Simulation summary

Co3Pt in I4/mmm
functional: MACE-MPA-0 (machine-learned potential)
V/N: 12.3 Å³/atom

InAl₃Ga₂PAs₅ in Cm
functional: WC
V/N: 23.7 Å³/atom

Nb₂Ti₃C₅(110) in C2/m, 8.7 Å thick
functional: HSE06
work function Φ: 3.45 eV

SnGe in Cm, neutral vacancy on the germanium sublattice (V_{Ge}) (next to 1 Ge and 3 Sn), 36 atoms per supercell
functional: SG4
density of states within about 0.4 eV of the Fermi energy: 0.245 states/eV per atom

MnFe₅Co₆ in C2/m, platinum substitutional on cobalt (Pt_{Co}) (next to 6 Fe and 2 Mn), 1 out of 12
functional: PBEsol
ΔE_sub: 0.12 eV

vacancy-ordered double perovskite Cs₂TeBr₆
functional: PBEsol
theoretical E_g: 1.91 eV
measured: optical gap 2.2 eV (optical)

CdHgZn2Te4 in Cm, Al substituting for Hg, 1 in 4
functional: r2SCAN
remark: doubtful
ΔE_sub: 0.26 eV

SrZnBiF in P4/nmm, germanium substitutional on bismuth (Ge_{Bi}), 1 out of 8
functional: HSE06
ΔE_sub: 0.32 eV